alpha-BaZn2As2 (Pnma): theory against experiment

Volume: calculated: LAK 24.35 Å³/atom; PBE+D3 22.63 Å³/atom; BLYP 25.56 Å³/atom; DFT (PBE) 23.74 Å³/atom; DFT (r2SCAN) 23.16 Å³/atom; PBE0 23.36 Å³/atom; DFT-LDA 21.65 Å³/atom; DFT (PBEsol) 22.41 Å³/atom; vdW-DF3-opt2 23.02 Å³/atom; r2SCANh 23.14 Å³/atom; vdW-DF2 26.43 Å³/atom; BEEF-vdW 24.29 Å³/atom; hybrid DFT (HSE06) 23.4 Å³/atom; optB86b-vdW 23.01 Å³/atom | lab: 23.19 Å³/atom (diffraction)